{"compound": "cubic hafnium titanium nitride (HfTi₇N₈)", "space_group": "Fm-3m", "method": "r2SCAN meta-GGA", "mean linear CTE at room temperature [ppm/K]": 7.8, "average linear CTE (300–1000 K) [ppm/K]": 9.4, "full-QHA average linear expansion coefficient α at room temperature [ppm/K]": 8.2, "thermal expansivity due to electrons [ppm/K]": 0.1, "average Gruneisen parameter at room temperature": 2.04, "thermal pressure slope αV·KT at room temperature [MPa/K]": 6.6}
{"compound": "L12 SnPd₃", "method": "r2SCAN meta-GGA", "mean linear CTE at room temperature [ppm/K]": 14.4, "average linear CTE (300–1000 K) [ppm/K]": 14.7, "full-QHA average linear expansion coefficient α at room temperature [ppm/K]": 16.3, "average Gruneisen parameter at room temperature": 2.81, "thermal pressure slope αV·KT at room temperature [MPa/K]": 7.1, "relative volume increase due to zero-point motion [% of volume]": 0.39, "lab value": "linear thermal expansion coefficient = 12.8 10⁻⁶/K (293 K)"}
{"compound": "orthorhombic Mn-Fe-Sn compound MnFe₂Sn₃", "space_group": "Cmmm", "method": "r2SCAN meta-GGA", "mean linear CTE at room temperature [ppm/K]": 17.6, "full-QHA average linear expansion coefficient α at room temperature [ppm/K]": 19.4, "thermal expansivity due to electrons [ppm/K]": 0.1, "average Gruneisen parameter at room temperature": 1.75, "thermal pressure slope αV·KT at room temperature [MPa/K]": 3.7, "relative volume increase due to zero-point motion [% of volume]": 0.63}
{"compound": "Li3TaO4", "space_group": "P2/c", "method": "r2SCAN meta-GGA", "mean linear CTE at room temperature [ppm/K]": 19.6, "full-QHA average linear expansion coefficient α at room temperature [ppm/K]": 22.0, "average Gruneisen parameter at room temperature": 1.68, "thermal pressure slope αV·KT at room temperature [MPa/K]": 5.6, "relative volume increase due to zero-point motion [% of volume]": 1.54, "equilibrium volume at room temperature [Å^3/atom]": 9.54, "lab value": "Li3TaO4 (C2/c): volume = 9.39 Å³/atom (diffraction)"}
{"compound": "MAX-phase GaTi₂C", "method": "r2SCAN meta-GGA", "mean linear CTE at room temperature [ppm/K]": 7.5, "average linear CTE (300–1000 K) [ppm/K]": 8.5, "full-QHA average linear expansion coefficient α at room temperature [ppm/K]": 7.7, "average Gruneisen parameter at room temperature": 1.35, "thermal pressure slope αV·KT at room temperature [MPa/K]": 3.3, "relative volume increase due to zero-point motion [% of volume]": 0.56}
{"compound": "MgZn2-type Ru₂Sc", "method": "r2SCAN meta-GGA", "mean linear CTE at room temperature [ppm/K]": 7.9, "average linear CTE (300–1000 K) [ppm/K]": 8.4, "full-QHA average linear expansion coefficient α at room temperature [ppm/K]": 8.3, "thermal expansivity due to electrons [ppm/K]": 0.1, "average Gruneisen parameter at room temperature": 1.92, "thermal pressure slope αV·KT at room temperature [MPa/K]": 4.8}
{"compound": "inverse spinel In₂MgO₄", "space_group": "P4₁22", "method": "r2SCAN meta-GGA", "mean linear CTE at room temperature [ppm/K]": 6.2, "average linear CTE (300–1000 K) [ppm/K]": 7.8, "full-QHA average linear expansion coefficient α at room temperature [ppm/K]": 6.4, "average Gruneisen parameter at room temperature": 1.10, "thermal pressure slope αV·KT at room temperature [MPa/K]": 2.8, "relative volume increase due to zero-point motion [% of volume]": 0.75}
{"compound": "LaMn4Al8", "space_group": "I4/mmm", "method": "r2SCAN meta-GGA", "mean linear CTE at room temperature [ppm/K]": 14.9, "full-QHA average linear expansion coefficient α at room temperature [ppm/K]": 16.1, "thermal expansivity due to electrons [ppm/K]": 0.4, "average Gruneisen parameter at room temperature": 1.58, "thermal pressure slope αV·KT at room temperature [MPa/K]": 3.7, "relative volume increase due to zero-point motion [% of volume]": 0.77}
{"compound": "orthorhombic gadolinium titanium oxide (GdTiO₃)", "space_group": "Pnma", "method": "r2SCAN+U", "mean linear CTE at room temperature [ppm/K]": 8.8, "average linear CTE (300–1000 K) [ppm/K]": 10.1, "full-QHA average linear expansion coefficient α at room temperature [ppm/K]": 9.2, "average Gruneisen parameter at room temperature": 1.72, "thermal pressure slope αV·KT at room temperature [MPa/K]": 4.8, "relative volume increase due to zero-point motion [% of volume]": 0.71}
{"compound": "cubic gallium bismuth arsenide (Ga₄BiAs₃)", "space_group": "P-43m", "method": "r2SCAN+rVV10", "mean linear CTE at room temperature [ppm/K]": 6.9, "average linear CTE (300–1000 K) [ppm/K]": 7.3, "full-QHA average linear expansion coefficient α at room temperature [ppm/K]": 7.1, "average Gruneisen parameter at room temperature": 0.83, "thermal pressure slope αV·KT at room temperature [MPa/K]": 1.3, "relative volume increase due to zero-point motion [% of volume]": 0.36}
{"compound": "rhombohedral iron cobalt silicide (Fe₃Co₃Si₂)", "space_group": "R3m", "method": "r2SCAN meta-GGA", "mean linear CTE at room temperature [ppm/K]": 8.4, "average linear CTE (300–1000 K) [ppm/K]": 9.5, "full-QHA average linear expansion coefficient α at room temperature [ppm/K]": 8.8, "thermal expansivity due to electrons [ppm/K]": 0.1, "average Gruneisen parameter at room temperature": 1.76, "thermal pressure slope αV·KT at room temperature [MPa/K]": 5.9}
{"compound": "cubic titanium niobium nitride (Ti₇NbN₈)", "space_group": "Fm-3m", "method": "r2SCAN meta-GGA", "mean linear CTE at room temperature [ppm/K]": 7.6, "average linear CTE (300–1000 K) [ppm/K]": 9.2, "full-QHA average linear expansion coefficient α at room temperature [ppm/K]": 7.9, "thermal expansivity due to electrons [ppm/K]": 0.1, "average Gruneisen parameter at room temperature": 2.04, "thermal pressure slope αV·KT at room temperature [MPa/K]": 6.6}
{"compound": "CsCl-type CoFe", "method": "r2SCAN meta-GGA", "mean linear CTE at room temperature [ppm/K]": 8.0, "average linear CTE (300–1000 K) [ppm/K]": 8.5, "full-QHA average linear expansion coefficient α at room temperature [ppm/K]": 8.3, "thermal expansivity due to electrons [ppm/K]": -0.1, "average Gruneisen parameter at room temperature": 1.43, "thermal pressure slope αV·KT at room temperature [MPa/K]": 4.7}
{"compound": "AlB2-type CrB₂", "method": "r2SCAN meta-GGA", "mean linear CTE at room temperature [ppm/K]": 6.7, "average linear CTE (300–1000 K) [ppm/K]": 8.9, "full-QHA average linear expansion coefficient α at room temperature [ppm/K]": 6.9, "average Gruneisen parameter at room temperature": 1.30, "thermal pressure slope αV·KT at room temperature [MPa/K]": 4.3, "relative volume increase due to zero-point motion [% of volume]": 1.07, "lab value": "linear thermal expansion coefficient = 10.5 10⁻⁶/K (hexagonal)"}
{"compound": "tetragonal AlAg₂BS₄", "space_group": "I-4", "method": "r2SCAN meta-GGA", "mean linear CTE at room temperature [ppm/K]": 7.8, "full-QHA average linear expansion coefficient α at room temperature [ppm/K]": 8.1, "average Gruneisen parameter at room temperature": 1.01, "thermal pressure slope αV·KT at room temperature [MPa/K]": 1.9, "relative volume increase due to zero-point motion [% of volume]": 0.62, "equilibrium volume at room temperature [Å^3/atom]": 18.84}
{"compound": "orthorhombic Sb2Se3", "space_group": "Pnma", "method": "r2SCAN+rVV10", "mean linear CTE at room temperature [ppm/K]": 15.4, "average linear CTE (300–1000 K) [ppm/K]": 15.5, "average Gruneisen parameter at room temperature": 0.75, "thermal pressure slope αV·KT at room temperature [MPa/K]": 1.1, "relative volume increase due to zero-point motion [% of volume]": 0.22, "equilibrium volume at room temperature [Å^3/atom]": 28.19, "lab value": "volume = 26.92 Å³/atom (diffraction)"}
{"compound": "rhombohedral Sr₆CaHfB₆O₁₈", "space_group": "R-3", "method": "r2SCAN meta-GGA", "mean linear CTE at room temperature [ppm/K]": 15.9, "full-QHA average linear expansion coefficient α at room temperature [ppm/K]": 18.1, "average Gruneisen parameter at room temperature": 1.36, "thermal pressure slope αV·KT at room temperature [MPa/K]": 3.0, "relative volume increase due to zero-point motion [% of volume]": 0.92, "equilibrium volume at room temperature [Å^3/atom]": 12.95}
{"compound": "cinnabar-type HgSe", "method": "r2SCAN+rVV10", "mean linear CTE at room temperature [ppm/K]": 18.7, "average Gruneisen parameter at room temperature": 0.90, "thermal pressure slope αV·KT at room temperature [MPa/K]": 1.4, "relative volume increase due to zero-point motion [% of volume]": 0.17, "equilibrium volume at room temperature [Å^3/atom]": 26.56, "crystal density (300 K) [g cm⁻³]": 8.74, "lab value": "HgSe (F-43m): Grüneisen parameter = 0.17 (high-temperature value, thermal expansion), volume = 28.15 Å³/atom (diffraction), density = 8.25 g/cm³ (300 K); HgSe (sphalerite, F-43m): linear thermal expansion coefficient = 5.46 10⁻⁶/K (300 K)"}
{"compound": "YCo12B6", "space_group": "R-3m", "method": "r2SCAN meta-GGA", "mean linear CTE at room temperature [ppm/K]": 9.2, "average linear CTE (300–1000 K) [ppm/K]": 10.7, "full-QHA average linear expansion coefficient α at room temperature [ppm/K]": 9.7, "thermal expansivity due to electrons [ppm/K]": 0.2, "average Gruneisen parameter at room temperature": 1.69, "thermal pressure slope αV·KT at room temperature [MPa/K]": 5.9}
{"compound": "NiTa2O6", "space_group": "P42/mnm", "method": "r2SCAN+U", "mean linear CTE at room temperature [ppm/K]": 6.4, "average linear CTE (300–1000 K) [ppm/K]": 7.6, "full-QHA average linear expansion coefficient α at room temperature [ppm/K]": 6.7, "average Gruneisen parameter at room temperature": 1.42, "thermal pressure slope αV·KT at room temperature [MPa/K]": 3.9, "relative volume increase due to zero-point motion [% of volume]": 0.58}
{"compound": "orthorhombic hafnium oxide (HfO₂)", "space_group": "Pca2₁", "method": "r2SCAN meta-GGA", "mean linear CTE at room temperature [ppm/K]": 6.9, "average linear CTE (300–1000 K) [ppm/K]": 8.1, "full-QHA average linear expansion coefficient α at room temperature [ppm/K]": 7.2, "average Gruneisen parameter at room temperature": 1.59, "thermal pressure slope αV·KT at room temperature [MPa/K]": 4.5, "relative volume increase due to zero-point motion [% of volume]": 0.62, "lab value": "HfO2 (phase not stated): linear thermal expansion coefficient = 6.5 10⁻⁶/K (298 to 573 K, typical insulator ceramic)"}
{"compound": "orthorhombic Co-Ru compound CoRu", "space_group": "Pmma", "method": "r2SCAN meta-GGA", "mean linear CTE at room temperature [ppm/K]": 10.3, "average linear CTE (300–1000 K) [ppm/K]": 11.0, "full-QHA average linear expansion coefficient α at room temperature [ppm/K]": 11.0, "thermal expansivity due to electrons [ppm/K]": 0.1, "average Gruneisen parameter at room temperature": 2.29, "thermal pressure slope αV·KT at room temperature [MPa/K]": 7.4}
{"compound": "YNi4As2", "space_group": "P42/mnm", "method": "r2SCAN meta-GGA", "mean linear CTE at room temperature [ppm/K]": 12.6, "average linear CTE (300–1000 K) [ppm/K]": 13.3, "full-QHA average linear expansion coefficient α at room temperature [ppm/K]": 13.5, "thermal expansivity due to electrons [ppm/K]": 0.2, "average Gruneisen parameter at room temperature": 2.05, "thermal pressure slope αV·KT at room temperature [MPa/K]": 5.8}
{"compound": "alpha-TeO₂", "method": "r2SCAN meta-GGA", "mean linear CTE at room temperature [ppm/K]": 15.4, "full-QHA average linear expansion coefficient α at room temperature [ppm/K]": 17.0, "average Gruneisen parameter at room temperature": 0.81, "thermal pressure slope αV·KT at room temperature [MPa/K]": 1.8, "relative volume increase due to zero-point motion [% of volume]": 0.64, "equilibrium volume at room temperature [Å^3/atom]": 15.31, "lab value": "linear thermal expansion coefficient = 4.9 10⁻⁶/K (tetragonal, single crystal, along c), Grüneisen parameter = 0.9 (295 K, from thermal expansion and heat capacity), volume = 14.70 Å³/atom (diffraction)"}
{"compound": "hexagonal strontium silver arsenide (SrAgAs)", "space_group": "P6₃/mmc", "method": "r2SCAN meta-GGA", "mean linear CTE at room temperature [ppm/K]": 15.6, "full-QHA average linear expansion coefficient α at room temperature [ppm/K]": 17.1, "average Gruneisen parameter at room temperature": 1.49, "thermal pressure slope αV·KT at room temperature [MPa/K]": 2.4, "relative volume increase due to zero-point motion [% of volume]": 0.40, "equilibrium volume at room temperature [Å^3/atom]": 25.27, "lab value": "volume = 24.55 Å³/atom (diffraction)"}
{"compound": "cubic tantalum cobalt nitride (Ta₄Co₂N)", "space_group": "Fd-3m", "method": "r2SCAN meta-GGA", "mean linear CTE at room temperature [ppm/K]": 6.0, "average linear CTE (300–1000 K) [ppm/K]": 6.6, "full-QHA average linear expansion coefficient α at room temperature [ppm/K]": 6.2, "thermal expansivity due to electrons [ppm/K]": 0.1, "average Gruneisen parameter at room temperature": 1.68, "thermal pressure slope αV·KT at room temperature [MPa/K]": 4.6}
{"compound": "InAl3Sb4", "space_group": "P-43m", "method": "r2SCAN+rVV10", "mean linear CTE at room temperature [ppm/K]": 4.7, "average linear CTE (300–1000 K) [ppm/K]": 5.3, "full-QHA average linear expansion coefficient α at room temperature [ppm/K]": 4.8, "average Gruneisen parameter at room temperature": 0.61, "thermal pressure slope αV·KT at room temperature [MPa/K]": 0.76, "relative volume increase due to zero-point motion [% of volume]": 0.35}
{"compound": "beta-MnTe₂O₅", "method": "r2SCAN+U", "mean linear CTE at room temperature [ppm/K]": 8.4, "full-QHA average linear expansion coefficient α at room temperature [ppm/K]": 8.7, "average Gruneisen parameter at room temperature": 0.69, "thermal pressure slope αV·KT at room temperature [MPa/K]": 1.5, "relative volume increase due to zero-point motion [% of volume]": 0.56, "equilibrium volume at room temperature [Å^3/atom]": 15.69, "lab value": "volume = 15.40 Å³/atom (diffraction)"}
{"compound": "PbSnTe2", "space_group": "R3m", "method": "r2SCAN+rVV10", "mean linear CTE at room temperature [ppm/K]": 11.7, "average linear CTE (300–1000 K) [ppm/K]": 11.7, "full-QHA average linear expansion coefficient α at room temperature [ppm/K]": 12.5, "average Gruneisen parameter at room temperature": 0.83, "thermal pressure slope αV·KT at room temperature [MPa/K]": 0.99, "relative volume increase due to zero-point motion [% of volume]": 0.14}
{"compound": "Bi3Se4", "space_group": "R-3m", "method": "r2SCAN+rVV10", "mean linear CTE at room temperature [ppm/K]": 18.8, "average Gruneisen parameter at room temperature": 1.29, "thermal pressure slope αV·KT at room temperature [MPa/K]": 1.8, "relative volume increase due to zero-point motion [% of volume]": 0.33, "equilibrium volume at room temperature [Å^3/atom]": 29.59, "crystal density (300 K) [g cm⁻³]": 7.56, "lab value": "volume = 29.67 Å³/atom (diffraction)"}
{"compound": "orthorhombic indium vanadium oxide (InVO₄)", "space_group": "Cmcm", "method": "r2SCAN meta-GGA", "mean linear CTE at room temperature [ppm/K]": 4.8, "average linear CTE (300–1000 K) [ppm/K]": 6.0, "full-QHA average linear expansion coefficient α at room temperature [ppm/K]": 4.9, "average Gruneisen parameter at room temperature": 0.51, "thermal pressure slope αV·KT at room temperature [MPa/K]": 1.1, "relative volume increase due to zero-point motion [% of volume]": 0.62}
{"compound": "hexagonal W₂SeS₃", "space_group": "P-6m2", "method": "r2SCAN+rVV10", "mean linear CTE at room temperature [ppm/K]": 7.1, "average linear CTE (300–1000 K) [ppm/K]": 7.6, "full-QHA average linear expansion coefficient α at room temperature [ppm/K]": 7.4, "average Gruneisen parameter at room temperature": 0.44, "thermal pressure slope αV·KT at room temperature [MPa/K]": 0.83, "relative volume increase due to zero-point motion [% of volume]": 0.34}